DFT results

| Formula | Symmetry | System | Functional | Remark | Result | measured |
|---|---|---|---|---|---|---|
| Ti4CN | I-4m2 | (100) surface, 4.2 Å film | PET-OMAD-S (machine-learned potential) | - | surface energy 2.0 J m-2 | - |
| PtTi₂Ba₄O₁₀ | #64 | neutral interstitial Li, 34-site supercell | r²SCAN+rVV10 | - | total magnetic moment per cell 1 Bohr magnetons; maximum local spin moment 0.481 Bohr magnetons | - |
| Al₂GaInN₄ | #82 | (100) slab, film thickness 9.0 Å | PBE0@PBE | - | EA 3.8 eV | - |
| alpha-quartz silicon(IV) oxide | - | (0001) slab, film thickness 9.1 Å | r2SCAN meta-GGA | - | ionization potential 8.7 eV | SiO2 (amorphous): ionisation energy = 9.4 eV |
| HgCaF₂I₂ | #166 | (112̄0) slab, film thickness 7.8 Å | DFT (PBEsol) | - | EA 4.0 eV | - |
| orthorhombic germanium(II) selenide | - | atomically thin sheet, thickness of 3 layers | HSE06 hybrid DFT | - | EA 3.4 eV | GeSe (Pnma): electron affinity = 4.27 eV (ionisation energy less the band gap) |
| GeSiCSn | #6 | B dopant on a C site (next to 3 Si and 1 Sn), 16.7% B doping | r2SCAN meta-GGA | - | unit-cell edge length a 6.566 Å; b lattice parameter 3.659 Å; c-axis length 9.236 Å; average of the 4 shortest interatomic distances from the doping site 2.122 Å; per-atom volume change ΔV/V0 1.033 % | - |
| Ga3PAs2 | P3m1 | neutral P vacancy (site 1 of 2), 36-atom cell, from the pure elements | DFT-LDA | - | energy of formation 3.3 eV | - |
| alpha′-InAg₃ | - | - | DFT (PBEsol) | - | N(E) within ~0.2 eV of EF 0.289 states/eV per atom; average band velocity magnitude at EF 12.48 10⁵ m/s | - |
| Cu3Sn | P63/mmc | - | r2SCAN meta-GGA | - | N(E) within ~0.4 eV of EF 0.253 states/eV per atom | - |
| TaNO | C2/m | (001) surface, 12.8 Å film | DFT (PBE) | doubtful: it includes the strain energy of another functional's geometry | surface energy 1.1 J m-2 | - |
| CuZnPd₂Ir₄B₄ | #1 | - | PET-MAD-S 1.6 (machine-learned potential) | - | heat of formation -0.3 eV per atom | - |